DFT results

HSE06@PBE gives WMoTeSe3 [P1] (+1% uniaxial strain along [001]) a theoretical bandgap of 1.23 eV. PW91 gives rock salt GdN (-4.5% biaxial strain parallel to (001)) a theoretical bandgap of 0.00 eV. Experimentally, GdN (Fm-3m) has a band gap of 0.95 eV (film, 95 nm, optical absorption). DFT-PBEsol gives AlBN$_2$ [#156] (-1% biaxial strain parallel to (0001)) a theoretical bandgap of 3.63 eV. DFT (r2SCAN) gives Ta$_5$V$_3$N$_8$ [#42] a theoretical bandgap of 0.00 eV. PBE0@PBE gives GeSi$_2$N$_4$ [#11] (+1% biaxial strain parallel to (100)) a theoretical bandgap of 5.51 eV. DFT (r2SCAN) gives PtAuZn$_2$Ge$_2$ [#160] a theoretical bandgap of 0.00 eV. hybrid DFT (HSE06) predicts that ZrGeTe [#129] has a theoretical bandgap of 0.00 eV. In the lab, ZrGeTe (P4/nmm) shows a band gap of 0 eV (tetragonal ZrSiS-type (PbFCl-type), metallic, no gap). DFT-PBEsol predicts that Li$_2$TaNbO$_6$ [#148] (at 8 GPa) has a theoretical bandgap of 2.80 eV. hybrid DFT (HSE06) predicts that KNa$_2$AgO$_2$ [#107] has a theoretical bandgap of 3.18 eV. HSE06@PBE predicts that Ga2AlBN4 [Pm] has a theoretical bandgap of 4.27 eV. rev-vdW-DF2 predicts that GeBi$_2$SeTe$_3$ [#160] has a theoretical bandgap of 0.00 eV. r²SCAN+rVV10 predicts that monoclinic InSe [#12] (+1.2% biaxial strain parallel to (001)) has a theoretical bandgap of 1.07 eV. When unstrained InSe (γ, R3m) is measured, the band gap is 1.26 eV (single crystal, 300 K, direct). SCAN gives TiO [Fm-3m] a theoretical bandgap of 0.00 eV. vdW-DF2 predicts that Zr2CoNiIn [Cmmm] (+1.5% biaxial strain in the (001) plane, other dimensions held) has a theoretical bandgap of 0.00 eV. HSE06@PBE gives LiAgAu$_2$Br$_8$ [#2] a theoretical bandgap of 1.47 eV. DFT-PBE gives Pd$_5$Al$_3$ [#55] (-3% biaxial strain parallel to (010)) a theoretical bandgap of 0.00 eV.